Calculated properties

Heusler MnCo2Ga (space group Fm-3m); PET-OMat-S (machine-learned potential); volume 11.5 Å³ per atom
InScN2 (space group P3m1), under biaxial strain of -1% in the (0001) plane; GGA-PBEsol (remark: doubtful); hole mass (harmonic mean over directions) 1.076 m_e
ReMoN2O2 (space group Pc); LDA; density of states within about 0.4 eV of the Fermi level 0.326 states/eV per atom
NbW2Mo3 (space group Cmm2), under biaxial strain of +3% in the (010) plane; r²SCAN; longest distance from Mo to its first shell of neighbours 3.272 Å; strain normal to the (010) plane -2.678 %
HfNb3Si4 (space group Pm); GGA-PBE; volume 15.9 Å³ per atom
FeSb2 (iron diantimonide) (space group Pnnm), Pnnm starting model; GGA-PBEsol (remark: doubtful); density of states within about 0.2 eV of the Fermi level 0.490 states/eV per atom
α-gallium(III) phosphate, under biaxial strain of +0.75% in the (0001) plane; SevenNet-0+D3(BJ) (machine-learned potential); volume 13.1 Å³ per atom [experiment: unstrained GaPO4 (P3121): volume 12.60 Å³/atom (173 K, diffraction)]
GaAlBP3 (space group C2221); GGA-PBEsol; hole mass (harmonic mean over directions) 0.310 m_e
Ti2SiGe (space group Pmmm), under biaxial strain of +0.75% in the (001) plane; GGA-PBE; density of states within about 0.2 eV of the Fermi level 0.570 states/eV per atom; mean in-plane stress, positive in tension 1.565 GPa
Cs6OCl4 (space group R-3c), +2% uniaxial strain along [0001]; GGA-PBEsol; calculated smallest direct gap 2.268 eV
WSi (space group P-6m2); rSCAN; volume 14.9 Å³ per atom
Co2CrSi (space group Fm-3m); RPBE; calculated band gap 0.00 eV
ScTaO4 (scandium orthotantalate) (space group P-4m2); GGA-PBEsol; calculated band gap 2.48 eV
akimotoite (magnesium metasilicate), under biaxial strain of -2% in the (0001) plane; GGA-PBEsol; energy relative to the unstrained cell 12.39 meV/atom; mean in-plane stress, positive in tension -11.38 GPa
CdSiSbCl (space group P3m1); LDA; energy of formation 0.00 eV per atom
VFe2Al (space group Fm-3m); LDA (remark: doubtful); density of states within about 0.2 eV of the Fermi level 0.105 states/eV per atom
PbWO5 (space group Pm); GGA-PBEsol; energy of formation -1.55 eV per atom
SbVC2, nanosheet; optB88-vdW (remark: doubtful); ionization potential 5.95 eV
SrBiFeMnO6 (space group R3), -3% uniaxial deformation along [0001]; GGA-PBE; volume 11.9 Å³ per atom
CaCoO2 (space group P4/mmm), +2% uniaxial strain along [100]; HSE; net moment 0.67 μB per atom
Li4ScNbN4 (space group P2/m), -3% uniaxial deformation along [100]; GGA-PBEsol; mean electron mass 0.62 electron masses
As2Te2ClI (space group P3m1); PBE+D3(BJ) (remark: without LO-TO splitting); top optical phonon 241 cm⁻¹
TiWGe2Si2 (space group C2); GGA-PBEsol; volume 14.4 Å³ per atom
zinc-blende GaAs (space group F-43m), -2% biaxial strain in the (001) plane; LDA; volume 21.7 Å³ per atom [experiment: unstrained GaAs (F-43m): volume 22.59 Å³/atom (diffraction)]
Sc3BPb (space group Pm-3m); GGA-PBE; shear modulus (Hill average) 65.53 GPa; Young's modulus (Hill average) 153.9 GPa; elastic constant C11 183.1 GPa; elastic constant C12 26.51 GPa; elastic constant C44 58.16 GPa; Poisson's ratio (Hill average) 0.174
SrCaHf2O6 (space group Imm2); HSE06@PBE; calculated band gap 5.95 eV
B2 MgSc; GGA-PBEsol; volume 22.6 Å³ per atom
BaTaO3 (space group Pm-3m), +1% biaxial strain in the (111) plane; r²SCAN; lattice constant a 4.111 Å; density 8.759 g/cm³; mean distance to the nearest neighbour 2.222 Å; shortest distance from Ta to its first shell of neighbours 2.055 Å; longest distance from Ta to its first shell of neighbours 2.055 Å; strain normal to the (111) plane -0.914 %
GeSiO4 (space group Cmmm), under biaxial strain of +0.75% in the (001) plane; GGA-PBE; lattice constant a 6.190 Å; lattice constant b 6.254 Å; lattice constant c 2.797 Å; density 5.051 g/cm³; mean distance to the nearest neighbour 1.834 Å; shortest distance from O to its first shell of neighbours 1.813 Å
HfZr2Se6 (space group C2/m), +0.8% uniaxial deformation along [100]; PBE+D3(BJ); longest distance from Hf to its first shell of neighbours 2.670 Å; mean transverse strain -0.140 %
LiAlS2 (lithium aluminum disulfide) (space group R3m); GGA-PBEsol (remark: doubtful); hole mass (harmonic mean over directions) 0.839 m_e
Nb3RuN4 (space group P3m1), under biaxial strain of -0.75% in the (0001) plane; GGA-PBEsol; strain normal to the (0001) plane 0.824 %